First-principles data

## Zn6HfO8 [Fm-3m]
r2SCAN+D3(BJ) results
formation energy: -1.88 eV/atom

## Mg4 Rb1 Sr1 [F-43m]
HSE06 results
remark: doubtful: it includes the strain energy of another functional's geometry
formation energy: 0.09 eV/atom

## K1 Lu2 O6 Ta1 [C2/m]
PBEsol results
formation energy: -3.10 eV/atom

## InNbCu4 [F-43m]
vdW-DF2 results
remark: doubtful: it includes the strain energy of another functional's geometry
formation energy: 0.27 eV/atom

## Cd2 Fe9 Zn1 [Cmmm]
r2SCAN results
remark: doubtful: it includes the strain energy of another functional's geometry
formation energy: 0.35 eV/atom

## CuCdInS3 [Cm]
SevenNet-l3i5 (machine-learned potential) results
formation energy: -0.53 eV/atom

## GaAlSe3 [Cc]
PBEsol results
formation energy: -0.68 eV/atom

## SnSiO3 [R-3]
r2SCAN results
formation energy: -2.35 eV/atom

## LaHgPO [P4/nmm]
LDA results
remark: doubtful: it includes the strain energy of another functional's geometry
formation energy: -1.81 eV/atom

## La2Zr2O7 [Fd-3m]
optB88-vdW results
remark: doubtful: it includes the strain energy of another functional's geometry
formation energy: -3.68 eV/atom
experiment: formation enthalpy = -4102 kJ/mol (powder, 298 K, high-temperature oxide melt drop solution calorimetry)

## In1 La2 Zn1 [Pmm2]
PBEsol results
formation energy: -0.38 eV/atom

## P2Te5 [C2/m]
r2SCAN+D3(BJ) results
formation energy: 0.14 eV/atom

## B2 Cu1 Hf2 [Cmmm]
PBEsol results
formation energy: -0.67 eV/atom

## Ge1 Si5 Sn2 [Pm]
PBEsol results
formation energy: 0.13 eV/atom

## Ba2MoZnN [P4/mmm]
PBEsol results
formation energy: -0.07 eV/atom

## Ag1 Cu1 La2 P4 Zn2 [Cm]
WC results
remark: doubtful: it includes the strain energy of another functional's geometry
formation energy: -0.75 eV/atom

## Al3 In2 P5 [I-4m2]
r2SCAN results
formation energy: -0.58 eV/atom

## Bi1 Cu1 Rb2 [Cmcm]
HSE06 results
formation energy: -0.30 eV/atom

## Mg4 S1 Se1 Te2 [Amm2]
r2SCAN results
formation energy: -1.27 eV/atom

## Au1 In1 Sb1 [P3m1]
MS2 results
remark: doubtful: it includes the strain energy of another functional's geometry
formation energy: -0.08 eV/atom

## Hg1 Mg3 S4 [P-4m2]
PBEsol results
formation energy: -1.10 eV/atom

## Tl4I3Cl [Cm]
rVV10 results
formation energy: -0.95 eV/atom

## Ba1 Hf1 Mg1 Se4 [P4/nbm]
PET-OMAD-S+D3(BJ) (machine-learned potential) results
formation energy: -1.36 eV/atom

## I3 K2 Na1 [I4/mmm]
HSE06 results
remark: doubtful: it includes the strain energy of another functional's geometry
formation energy: -1.59 eV/atom

## Au1 Ge3 Sr1 [I4mm]
r2SCAN+rVV10 results
formation energy: -0.43 eV/atom

## WOI4 [I4/m]
r2SCAN+rVV10 results
formation energy: -0.92 eV/atom

## Al3 Ga4 N1 P6 [R3m]
PET-MAD-S 1.6 (machine-learned potential) results
formation energy: -0.55 eV/atom

## N4 Te1 Zn3 [I-42m]
LDA results
remark: doubtful: it includes the strain energy of another functional's geometry
formation energy: 0.01 eV/atom

## Cu1 In3 P2 S2 [P-4m2]
r2SCAN+D3(BJ)-ATM results
formation energy: -0.51 eV/atom

## Zr2Se [P63/mmc]
vdW-DF3-opt1 results
formation energy: -0.94 eV/atom

## Pt1 Sn1 Te6 Zr1 [Cm]
optPBE-vdW results
formation energy: -0.41 eV/atom

## Br5 Cd2 Cl1 [C2]
PBEsol results
formation energy: -0.79 eV/atom